First-principles data

Task: estimate the LDA (VWN) result for ZrRhCuSi2 in I-4m2.
Answer: DOS within ~0.2 eV of E_F 0.508 states/eV per atom

Task: estimate the WC result for ordered In0.75Al0.25Sb0.25P0.75 in Pmm2.
Answer: volume 26.1 A^3/atom

Task: estimate the HSE06 result for Sc8SiC5 in I-4.
Answer: enthalpy of formation -0.56 eV atom⁻¹

Q: What does HSE06+D3(BJ) give for VWMo2S6Se2 in P1?
A: The volume is 16.8 A^3/atom.

Task: estimate the r²SCAN+rVV10 result for ordered SnS0.5Se0.5 in Pmn2_1.
Answer: volume 26.0 A^3/atom

Task: estimate the r2SCAN result for ordered LiHgP0.5Sb0.5 in R3m (-1% strain applied along the [1-100] axis).
Answer: calculated band gap 0.00 eV

Task: estimate the r2SCAN result for antiperovskite Sr3SnO in Pm-3m (remark: doubtful: the gap is so narrow that the bands may be crossed or inverted).
Answer: calculated band gap 0.05 eV

Q: What does r2SCAN give for W2Co6AlCu3 in I4mm (remark: doubtful)?
A: The DOS within ~0.4 eV of E_F is 0.689 states/eV per atom, the spin polarisation in the vicinity of the Fermi level is -13.42 % and the maximum spin magnetic moment on a single atom is 1.749 Bohr magnetons.

Task: estimate the PET-OMAD-S (machine-learned potential) result for ordered Sr0.5Ca0.5AlSiO4F in C2 (-2.25% isotropic strain within the (010) plane).
Answer: volume 10.7 A^3/atom

Task: estimate the HSE06 result for AgAl4 in P-6m2.
Answer: calculated band gap 0.00 eV

Task: estimate the LDA result for Ti4Al3 in P6/mmm (+1.5% shear strain between [1-100] and [0001]).
Answer: DOS within ~0.2 eV of E_F 0.607 states/eV per atom, ΔE vs. the undeformed cell 1.019 meV atom⁻¹ and stress in shear 1.414 GPa

Q: What does MN12-SX give for monoclinic Ga2S3 in Cc (at 4 GPa)?
A: The calculated band gap is 3.25 eV.
Measurements on Ga2S3 (Cc) at ambient pressure find a band gap of 3.2 eV.

Task: estimate the HSE06 result for Ti2CuAl3 in P3m1.
Answer: enthalpy of formation -0.13 eV atom⁻¹

Q: What does Stillinger-Weber (force field) give for ordered CdS0.25Se0.5Te0.25 in P-4m2 (6 GPa)?
A: The volume is 25.7 A^3/atom.

Task: estimate the SevenNet-l3i5 (machine-learned potential) result for Ti4MoCu3 in P4/mmm.
Answer: elastic constant C44 50.39 GPa, isotropic Poisson ratio (VRH) 0.377, longitudinal sound velocity v_l (polycrystalline) 5.097 km/s, S-wave velocity of the polycrystalline material 2.267 km/s and elastic-constant Debye temperature T_D 308.9 K

Q: What does mBJ give for Ba2ScAgO4 in P4/mmm (remark: doubtful)?
A: The conduction-band effective mass is 1.81 m0.

Task: estimate the r2SCAN result for ordered Na0.5Li1.5BeTe0.5S1.5 in Cm.
Answer: volume 18.5 A^3/atom

Task: estimate the mBEEF result for NbTiMo2 in F-43m.
Answer: DOS within ~0.2 eV of E_F 1.033 states/eV per atom and average v_F 5.330 10⁵ m/s

Q: What does r2SCAN give for Sc2InBN4 in Pm?
A: The lowest optical-branch frequency at the BZ center (negative for an imaginary mode) is -540.7 cm^-1.

Q: What does HSE03 give for Zn2Co2N in P4/mmm?
A: The volume is 11.6 A^3/atom.

Q: What does HISS give for kesterite Ag2ZnSiS4 (+0.8% strain applied along the [110] axis) (remark: without LO-TO splitting)?
A: The maximum zone-center phonon frequency (no LO-TO splitting) is 524 cm^-1.

Q: What does TM give for HgF2 in Pnma?
A: The volume is 12.9 A^3/atom.
Measurements on HgF2 (Fm-3m) find a volume of 14.17 Å³/atom (diffraction).

Q: What does SevenNet-0 (machine-learned potential) give for TaRu3Co2 in P-6m2?
A: The bulk elastic modulus is 199 GPa.

Task: estimate the optB88-vdW result for NiCuSb2 in P-3m1 (+2% isotropic strain within the (11-20) plane).
Answer: DOS within ~0.2 eV of E_F 0.382 states/eV per atom and average v_F 7.287 10⁵ m/s

Q: What does HSE06 give for ordered Sr0.5Ca0.5ScNO in Pm?
A: The conduction-band effective mass is 0.47 m0.

Q: What does LDA (VWN) give for L10 VPt (+1% isotropic strain within the (001) plane)?
A: The calculated band gap is 0.00 eV.

Task: estimate the r²SCAN+D4 result for Ag2O3 in Fdd2.
Answer: calculated minimum direct energy gap 0.885 eV

Q: What does HSE06+D3 give for GeH3Cl in Cmc2_1 (4 GPa)?
A: The calculated band gap is 5.89 eV.

Q: What does r2SCAN give for TaMo3 in Immm?
A: The DOS within ~0.4 eV of E_F is 0.485 states/eV per atom and the maximum zone-centre phonon frequency ω_max of the modelled cell is 260.8 cm^-1.

Q: What does PBEsol give for Be3CdZn3Se7 in R3m (remark: doubtful)?
A: The static relative permittivity is 9.6.

Task: estimate the PBEsol result for BaSrCrTaO6 in F-43m (at 2 GPa) (remark: not the ground state; without LO-TO splitting).
Answer: maximum zone-center phonon frequency (no LO-TO splitting) 822 cm^-1

Task: estimate the LDA result for AgTaO3 in R-3 (remark: doubtful: it includes the strain energy of another functional's geometry).
Answer: enthalpy of formation -2.24 eV atom⁻¹